| Formula | Space group | System | Theory | Remark | Result | experiment |
|---|---|---|---|---|---|---|
| Hf3SnO8 | R-3m, no. 166 | - | HSE06 hybrid DFT | - | calculated lowest direct bandgap 4.747 eV | - |
| Ir2Rh3Ag | P3m1, no. 156 | -1.5% strain applied along the [0001] axis | r2SCAN meta-GGA | - | mean ε_trans 0.438 % | - |
| KVCl6 | F-43m, no. 216 | +2% strain applied along the [111] axis | HSE06 hybrid DFT | - | calculated electronic band gap 2.00 eV | - |
| BaLaPt | P4/nmm | - | r2SCAN meta-GGA | - | incompressibility 36 GPa | - |
| CdPtF6 | P-31c, no. 163 | using the ZnPtF6 cell parameters | r2SCAN meta-GGA | doubtful | orientationally averaged effective hole mass (harmonic average) 4.940 m0 | - |
| HgF | I4/mmm, no. 139 | at 0.5 GPa | rev-vdW-DF2 | - | average volume per atom 18.6 Å³/atom | HgF (I4/mmm) at ambient pressure: volume 18.25 Å³/atom (diffraction) |
| NiAuSb4 | P4/mmm, no. 123 | - | r2SCAN meta-GGA | - | reflectivity R(λ = 589 nm) 71.87 %; refractive index at 589 nm 2.091; refractive index at 193 nm 0.963; optical constant k at λ = 193 nm 2.194 | - |
| V8W | I4/mmm, no. 139 | - | r2SCAN meta-GGA | without LO-TO splitting | highest-frequency Γ mode without LO–TO splitting 263 1/cm | - |